According to MS0, Mg5Hf3 [P4/mmm] (remark: doubtful: it includes the strain energy of another functional's geometry) has a formation energy of 0.0 eV per atom. At the r²SCAN level, neutral nickel on the zinc site (site 3 of 3) in Zn<sub>3</sub>AuNi<sub>4</sub> [Pmma] (32-atom cell) shows an average outward movement of the atoms coordinating the defect site of -0.024 Å and a maximum change in position of a host atom of 0.068 Å. At the GAM level, InZnNiPd [F-43m] shows a bulk modulus of 108 GPa. According to BLYP, nickel on the copper site (site 3 of 4) in AlCu<sub>4</sub>Ag<sub>2</sub> [R3m] (25% Ni) has a density of states N(E) averaged over approximately E<sub>F</sub> ± 0.4 eV of 0.505 states/eV per atom and a spin polarisation near the Fermi level of -13.87 %. At the r2SCAN+SOC level, cadmium on the lithium site in BiSrLi [P4/nmm] (1 in 8) shows a ΔE<sub>sub</sub> of 1.4 eV. At the HSE06+D3(BJ) level, Sn<sub>3</sub>TiS<sub>5</sub>Se<sub>3</sub> [Pm] shows a computed width of the largest electronic gap close to E<sub>F</sub> of 0.305 eV and a computed energy gap between occupied and unoccupied states of 0.305 eV. According to r²SCAN, a neutral P vacancy in SrInP [P3m1] (27-atom cell) has an average outward movement of the atoms coordinating the defect site of -0.054 Å and a maximum change in position of a host atom of 0.224 Å. According to SevenNet-0 (machine-learned potential), Zn<sub>2</sub>PCl [I-42d] has a maximum zone-centre vibrational frequency of the computational cell of 334.4 cm^-1. According to PET-OMat-S (machine-learned potential), a Sn<sub>2</sub>RuLa<sub>5</sub>(010) slab [Pbam] (12.5 Å film) has a specific surface energy of 0.7 J m-2. According to HSE06, GaIrHfCa [F-43m] has a computed energy gap of 1.6 eV. According to r²SCAN, neutral scandium on the aluminum site (site 2 of 2) in Al<sub>2</sub>GaSc<sub>3</sub>N<sub>6</sub> [Pm] (24-atom cell) has an average outward movement of the atoms coordinating the defect site of 0.074 Å and a maximum change in position of a host atom of 0.084 Å. At the PBEsol level, the (10-11) surface of LaAl2C2 [P-3m1] (11.0 Å film) shows a computed energy gap of 0.0 eV. At the HSE06 level, Br substituting for Se (next to 2 Hf and 1 Te) in a sheet of HfTeSe4 (1 in 24) (remark: doubtful: it includes the strain energy of another functional's geometry) shows a ΔE<sub>sub</sub> of 0.3 eV. At the BLYP level, a film with its surfaces parallel to the (010) planes of V<sub>2</sub>Ti<sub>3</sub>C<sub>5</sub> (about 8 Å thick, with Ta for the outermost Ti) shows a work function Φ of 3.2 eV. At the r²SCAN level, neutral helium at an interstitial site in AgCr<sub>2</sub>S<sub>4</sub> [I4<sub>1</sub>/amd] (28-atom cell) (remark: doubtful: the cell's symmetry or starting geometry may have kept it from a lower structure) shows a maximum site-projected spin moment of 2.900 μ_B. As measured, InSe (P63/mmc) has a band gap of 1.34 eV (as the energy of the lowest free exciton, at 17 K, by optical absorption, on a single crystal). At the LDA level, beta-InSe [P63/mmc] shows a computed width of the largest electronic gap close to E<sub>F</sub> of 0.280 eV and a computed energy gap between occupied and unoccupied states of 0.280 eV.